Simulation summary

compound, space group, system, measured, functional, remark, maximum zone-center phonon frequency (no LO-TO splitting) [cm⁻¹]
Zr3Ge3N8, R3, -, -, PET-OMAD-S (machine-learned potential), without LO-TO splitting, 790
2H-WSSe, -, "+2% biaxial strain in the (0001) plane, other dimensions held", "WSSe (P3m1): highest zone-centre phonon = 422 cm⁻¹ (film, 1 layer, 10 K, Raman)", PBE+D3(BJ), without LO-TO splitting, 408